First-principles data

[PBE+D3(BJ)] Bi₂TeI in R3̄m, #166, +0.75% biaxial strain parallel to (0001): total energy per atom referenced to zero strain = 0.604 meV atom⁻¹, average in-plane stress (tensile positive) = 0.359 GPa
[GFN1-xTB (tight binding)] Mo₄Se₃S₅ in Cm, #8, -1.2% biaxial strain parallel to (100) (remark: doubtful: it relaxed to a cell whose proportions differ from the given one's by over 8%): volume = 18.3 Å3/atom
[DFT-PBEsol] TiSi₂O₆ in C222, #21, -2.25% biaxial strain parallel to (100) (remark: doubtful): total energy per atom referenced to zero strain = 7.969 meV atom⁻¹
[DFT-PBE] TaSnS₂Se₂, sheet, -1.6% in-plane biaxial strain: electronic DOS in a window of about ±0.2 eV centered on the Fermi energy = 0.424 states/eV per atom, total energy per atom referenced to zero strain = 3.347 meV atom⁻¹, average in-plane stress (tensile positive) = -1.054 N/m
[BLYP] Au₂CuIn₃Sn₆ in P3m1, #156: electronic DOS in a window of about ±0.4 eV centered on the Fermi energy = 0.443 states/eV per atom
[DFT-PBE] CoNiGeSi in Pmc21, -1.5% uniaxial strain along [100]: volume = 12.7 Å3/atom
[PET-OMat-S (machine-learned potential)] K₃Au₃Sb₂ in R3̄m, #166, under uniaxial strain of -0.75% in the [0001] direction (remark: without LO-TO splitting): highest phonon wavenumber at q = 0 (without LO–TO splitting) = 182 1/cm
[rigid-ion Morse (force field)] BaSrZr₂O₆ in I4̄2m, #121: bulk modulus B = 158 GPa
[DFT-r2SCAN] In2GaAlP4 in R3m, at 1 GPa: computed band gap = 1.30 eV [measured: Al0.25Ga0.25In0.5P (alloy, F-43m) at ambient pressure: band gap 2.25 eV (disordered alloy, at direct-indirect crossover composition)]
[PW91] ZrTi₂N₃ in P3̄m1, #164: electronic DOS in a window of about ±0.2 eV centered on the Fermi energy = 0.363 states/eV per atom
[MACE-MPA-0 (machine-learned potential)] Ge₇Sn in Amm2, #38: volume = 24.8 Å3/atom
[r2SCAN+rVV10] InB₇N₈ in Imm2, #44: electronic DOS in a window of about ±0.4 eV centered on the Fermi energy = 0.039 states/eV per atom
[DFT-PBEsol] HSnPO3, sheet: unit-cell parameter a = 4.614 Å, vertical distance between the top and bottom atoms = 4.813 Å
[PET-MAD-S 1.6 (machine-learned potential)] CdZnSi in P-6m2: bulk modulus B = 61 GPa
[DFT-r2SCAN] ScBi₂FeO₆ in C2/m, #12 (remark: doubtful: it includes the strain energy of another functional's geometry): heat of formation = -1.84 eV/atom
[DFT-r2SCAN] HfZrO₄ (hafnium zirconate) in P4̄m2, #115, at the lattice parameters of HfTiO₄: direction-averaged hole mass mh (harmonic mean) = 0.973 m_e
[SevenNet-l3i5 (machine-learned potential)] K₂AuCl₃ in P3̄m1, #164: volume = 27.8 Å3/atom
[PET-OMat-S (machine-learned potential)] Ge3Si in P-4m2, +0.75% uniaxial strain along [100] (remark: without LO-TO splitting): highest phonon wavenumber at q = 0 (without LO–TO splitting) = 381 1/cm
[DFT-PBE] MoTiN₂ in C2, #5 (remark: doubtful: it includes the strain energy of another functional's geometry): heat of formation = -0.95 eV/atom
[DFT-PBE] NbTaAl₆ in C2/m, #12, +2% biaxial strain parallel to (001): unit-cell parameter a = 9.616 Å, unit cell dimension b = 3.934 Å, unit-cell edge length c = 7.662 Å, density ρ = 5.494 g/cc, mean distance to the closest neighbouring atom = 2.742 Å, shortest Al–neighbor distance in the first coordination shell = 2.740 Å
[DFT-PBEsol] Nb2TiVO8 in C2/m: heat of formation = -2.76 eV/atom
[PBE0] SnSi₃C₄ in P3m1, #156: computed min. direct gap = 4.320 eV
[DFT-PBE] Cs₂NaFeF₆ in Fm3̄m, #225: volume = 17.5 Å3/atom [measured: volume 16.68 Å³/atom (diffraction)]
[SevenNet-0+D3(BJ) (machine-learned potential)] Mg₄SnSiO₈ in F4̄3m, #216: vL (polycrystal) = 7.782 km s⁻¹, transverse sound velocity vt of the polycrystalline aggregate = 4.257 km s⁻¹, Debye temperature derived from elastic moduli = 646.2 K